Calculated properties

VCuAl (space group I4mm, #107)
functional: HSE03+SOC
theoretical band gap: 0.00 eV

L12 TiPt3 (space group Pm-3m), -2% uniaxial strain along [111]
functional: PBEsol+DMFT
largest lasting moment of a d shell in the paramagnet: 0.093 μB
largest instantaneous moment of a d shell: 1.555 μB
mass enhancement of the quasiparticles: 1.075

Pd8Ga (space group I4/mmm)
functional: GFN1-xTB (tight binding)
shear modulus (Hill average): 19.31 GPa
Young's modulus (Hill average): 55.37 GPa
elastic constant C11: 177.0 GPa
elastic constant C12: 112.9 GPa
elastic constant C13: 131.8 GPa
elastic constant C33: 149.7 GPa

SrBiAsO6 (space group P312, #149), -2.4% isotropic strain within the (0001) plane
functional: PET-OMAD-S (machine-learned potential)
remark: without LO-TO splitting
highest zone-center phonon frequency: 649 cm⁻¹

AlAsSiS (space group P3m1, #156)
functional: HSE06+D3(BJ)
theoretical smallest direct gap: 2.750 eV
hole mass (harmonic mean over directions): 0.404 m_e

Rb2KTcO4 (space group I-4, #82), pressurized to 10 GPa
functional: optB88-vdW
theoretical smallest direct gap: 1.284 eV

YAg4Zn2 (space group I4/mmm, #139)
functional: PET-OMat-S (machine-learned potential)
elastic constant C44: 10.67 GPa
highest zone-centre vibration of the computed cell: 193.2 cm⁻¹
Poisson's ratio (Hill average): 0.405
longitudinal speed of sound in a polycrystal: 3.598 km/s
transverse speed of sound in a polycrystal: 1.440 km/s
elastic Debye temperature: 183.1 K

Zn4SeS3F4 (space group P1, #1)
functional: r2SCAN
static dielectric constant: 5.4

ZrTiPd (space group P4/nmm)
functional: PET-OMat-S (machine-learned potential)
remark: doubtful: it relaxed to a cell whose proportions differ from the given one's by over 8%
formation energy: -0.46 eV per atom

TaNbTi2C2 (space group P3m1, #156)
functional: MACE-MPA-0 (machine-learned potential)
shear modulus (Hill average): 69.37 GPa
Young's modulus (Hill average): 186.1 GPa
elastic constant C11: 375.3 GPa
elastic constant C12: 132.2 GPa
elastic constant C13: 99.97 GPa
elastic constant C33: 351.4 GPa

Cd3GeI8 (space group R-3m, #166)
functional: r²SCAN+rVV10
hole mass (harmonic mean over directions): 1.070 m_e
highest zone-centre vibration of the computed cell: 152.7 cm⁻¹
energy of mixing from GeI2 and CdI2 in the R-3m structure: 3.558 meV/atom

Hg4SSeTe2 (space group I-42m, #121), +2.4% uniaxial deformation along [110]
functional: r2SCAN
lowest optical phonon at the zone centre (negative if imaginary): 12.02 cm⁻¹

Zr4Ag4Al3Ga (space group Imm2, #44)
functional: PBEsol
remark: doubtful: it relaxed to a cell whose proportions differ from the given one's by over 8%
density of states within about 0.4 eV of the Fermi level: 0.658 states/eV per atom
highest zone-centre vibration of the computed cell: 319.6 cm⁻¹
energy of mixing from ZrAgAl and ZrAgGa in the P-6m2 structure: -0.379 meV/atom

Hg2GeSnBi4 (space group I-4, #82)
functional: PET-OMAD-S (machine-learned potential)
volume: 36.1 Å³ per atom

SnGe5Si2 (space group Cmm2, #35), (001) plane strained biaxially by +4.5%, remaining dimensions unchanged
functional: r2SCAN
density of states within about 0.2 eV of the Fermi level: 0.032 states/eV per atom
energy relative to the unstrained cell: 44.69 meV/atom
mean in-plane stress, positive in tension: 6.096 GPa

Ba2N2F (space group C2/c, #15)
functional: PBEsol
formation energy: -1.63 eV per atom

YCo2Ge2 (space group I4/mmm, #139)
functional: r2SCAN
remark: without LO-TO splitting
highest zone-center phonon frequency: 306 cm⁻¹

CaIrSn (space group P4/nmm, #129), pressurized to 1.5 GPa
functional: r2SCAN
volume: 22.7 Å³ per atom

Na2Bi2O2SSe (space group P4mm), -1.5% uniaxial strain along [001]
functional: OFR2
volume: 18.6 Å³ per atom

YPd2Al (space group P6_3/mmc, #194), pressurized to 6 GPa
functional: optB86b-vdW
density of states within about 0.2 eV of the Fermi level: 0.542 states/eV per atom

LiCaZnF6 (space group P312, #149), lattice fixed to that of LiSrZnF6
functional: vdW-DF-cx
remark: doubtful: a missing or small moment may come from starting with too little spin, or none
theoretical band gap: 0.00 eV

Mg4SSe2Te (space group R3m, #160)
functional: PBEsol
lowest optical phonon at the zone centre (negative if imaginary): 31.80 cm⁻¹
mean electronic relative permittivity: 4.925
long-wavelength refractive index (mean over directions): 2.219

SrY2Se4 (space group Fd-3m, #227)
functional: r2SCAN
remark: without LO-TO splitting
highest zone-center phonon frequency: 214 cm⁻¹

CaCd3Ru2Zn6 (space group R3m, #160)
functional: r2SCAN
density of states within about 0.4 eV of the Fermi level: 0.392 states/eV per atom
highest zone-centre vibration of the computed cell: 270.6 cm⁻¹
energy of mixing from Ca2RuZn3 and Cd2RuZn3 in the R-3m structure: -21.39 meV/atom

Cu2ZnSnS4 (space group I-4, #82)
functional: HSE06
lattice constant a: 5.454 Å
lattice constant c: 10.88 Å
density: 4.512 g/cm³
mean distance to the nearest neighbour: 2.345 Å
mean distance from Cu to its 4 nearest neighbours: 2.334 Å
expt.: a = 5.455, c = 10.85 Å, density 4.564 g/cm³ (kesterite, 300 K, X-ray)

Sc3Zn2Cd (space group P4/mmm)
functional: HSE06
theoretical band gap: 0.00 eV

AgMg2GaS4 (space group I-42m, #121)
functional: SevenNet-0 (machine-learned potential)
elastic constant C44: 25.70 GPa
highest zone-centre vibration of the computed cell: 313.1 cm⁻¹
Poisson's ratio (Hill average): 0.348
longitudinal speed of sound in a polycrystal: 4.916 km/s
transverse speed of sound in a polycrystal: 2.376 km/s
elastic Debye temperature: 280.8 K

NiLi3 (space group P4/mmm, #123)
functional: WC
formation energy: 0.09 eV per atom

chalcopyrite CuInSe2 (space group I-42d, #122)
functional: PET-OMAD-S (machine-learned potential)
shear modulus (Hill average): 20.03 GPa
Young's modulus (Hill average): 54.09 GPa
elastic constant C11: 74.23 GPa
elastic constant C12: 51.88 GPa
elastic constant C13: 53.17 GPa
elastic constant C33: 76.46 GPa
expt.: shear modulus 21.81 GPa (polycrystal, 295 K, from pulse-echo speeds of sound), Young's modulus 68.8 GPa (chalcopyrite, ultrasound)

Al6WO12 (space group R-3, #148)
functional: r2SCAN
remark: without LO-TO splitting
highest zone-center phonon frequency: 901 cm⁻¹

TaNi2Cu (space group Pmmm, #47)
functional: EAM (force field)
remark: doubtful: it relaxed to a cell whose proportions differ from the given one's by over 8%
shear modulus (Hill average): 64.01 GPa
Young's modulus (Hill average): 169.2 GPa
Poisson's ratio (Hill average): 0.322
longitudinal speed of sound in a polycrystal: 4.461 km/s
transverse speed of sound in a polycrystal: 2.288 km/s
elastic Debye temperature: 330.7 K

ScPbIO6 (space group P312)
functional: HISS
theoretical band gap: 4.46 eV